lithium monoarsenide (LiAs) in P4/mmm
functional: PET-OMAD-S (machine-learned potential)
cell volume per atom: 15.7 Å3/atom
experimental value: LiAs (P21/c): volume 18.01 Å³/atom (diffraction)